First-principles data

Within r2SCAN meta-GGA, La4CuGaP2F2 [P63/mmc] is found to have a formation energy of -2.1 eV per atom. Within HSE06 hybrid DFT, ScInN2 [R-3m] is found to have a calculated least direct gap of 3.69 eV and a calculated band gap with spin-orbit coupling of 3.06 eV. Within learned potential, on a structure that it relaxed and DFT didn't, the (0001) Hf9Be8Te8 surface [P-3m1] is found to have an adsorption energy of C by a learned potential, on a structure that it relaxed and DFT didn't of 2.17 eV. Within r2SCAN meta-GGA, the (0001) AlHgAg surface [P-3m1] is found to have a surface energy of 0.4 J/m². InCuTeS [Cc] was studied in r2SCAN+rVV10, where its binding energy of a hydrogen-like donor equals 5.8 meV, its orbital radius of a hydrogen-like donor equals 91.2 Å and its static permittivity that screens a point charge equals 13.5. Within r2SCAN+rVV10, Cd3HgSe8 [R-3] is found to have a bulk modulus of 59 GPa. LiNi5Sn3 [Cmcm] was studied in r2SCAN meta-GGA, where its density equals 8.81 g/cm³, its energy above competing phases equals 115 meV/atom, its cohesive energy equals 3.96 eV/atom and its states at Fermi level equals 0.42 per eV per atom. Within HSE06 hybrid DFT, K3GdB2O6 [Pnma] is found to have a calculated band gap of 5.2 eV. Within derived from the study of a defect (r2SCAN, against HSE06's band edges), and from the study of self-trapping (r2SCAN, with the carrier's self-interaction removed), La3SbO7 [Cmcm] is found to have a cost of replacing a hole by a proton of -1.29 eV. Ta2O5 [I-4] was studied in DD-r2SCANH with spin-orbit coupling, where its calculated band gap equals 5.2 eV. Measurements on Ta2O5 (phase not stated) find a band gap of 4.0 eV (approximate). Within r2SCAN meta-GGA, Hg2Mo2Ta5Ti2B16 [R-3m] is found to have a net magnetic moment of 0.0 μB per atom. V2O5 [P4/nmm] was studied in r2SCAN+U+rVV10, where its volume equals 12 Å³ per atom. Experimentally, V2O5 (Pmmn) has a volume of 12.80 Å³/atom (292 K, diffraction). Within HSE06 hybrid DFT, Be2ZnMgSe4 [I-4] is found to have a complexity factor of the holes in HSE06 of 1.3, a hole mass in HSE06, in the lightest direction of 0.72 mₑ, a hole mass in HSE06, in the heaviest direction of 0.75 mₑ, a least vertical distance from the holes' band to the next, near its edge, in HSE06 of 0.00 eV, an assured complexity factor of the holes in HSE06 of 1.3 and an assured density-of-states mass of the holes in HSE06 of 0.90 mₑ. SbPO4 [P21/m] was studied in r2SCAN+rVV10, where its net magnetic moment equals 0.0 μB per atom. Cu3SeCl2 [Imm2] was studied in r2SCAN meta-GGA, where its shear modulus equals 15 GPa and its Young's modulus equals 40 GPa. Within r2SCAN+rVV10, CdHgAs4 [F222] is found to have a density of 6.76 g/cm³, an energy above competing phases of 24 meV/atom and a cohesive energy of 2.43 eV/atom.